La2Rh4NiPdB2 (I4/mmm), +3% uniaxial strain along [001] / HISS / cell volume per atom: 15.3 Å³/atom
H2GaCl5 (No. 1) / r2SCAN+D3(BJ) / cell volume per atom: 23.1 Å³/atom
BaIn2P2 (No. 194) / PBEsol / cell volume per atom: 27.2 Å³/atom [expt.: BaIn2P2 (P21/m): volume 26.92 Å³/atom (90 K, diffraction)]
BaZnCd3 (No. 107) / r2SCAN / cell volume per atom: 26.7 Å³/atom
MgLa2SiO6 (R-3) / MACE-MPA-0 (machine-learned potential) / cell volume per atom: 11.3 Å³/atom
CsLiSnBr4Cl2 (No. 5), ε_biax = -3% in the (001) plane / r2SCAN / cell volume per atom: 34.7 Å³/atom
TaNbWC2 (No. 10) / HSE06 / cell volume per atom: 12.2 Å³/atom
Mg2Pb4S3Se3 (No. 8) / HSE06 / cell volume per atom: 24.9 Å³/atom